Computed values

At the DFT-PBE level, zinc-blende TiC (F-43m) shows an atomic volume of 13 Å³/atom. Experimentally, TiC (Fm-3m) has a volume of 10.13 Å³/atom (diffraction).
At the DFT-PBEsol level, Sn2CGe (P-4m2) (at 4 GPa) shows an atomic volume of 21 Å³/atom.
According to PW91, rhombohedral intermetallic Co₂Ni₂Al₃ (R3̄m) (ε_biax = +2.4% in the (0001) plane) has a calculated energy gap of 0.0 eV.
According to DFT (r2SCAN), B2 ScRu (Pm3̄m) has an electronic DOS in a window of about ±0.2 eV centered on the Fermi energy of 0.806 states/eV per atom and an average Fermi velocity of 5.839 10⁵ m/s.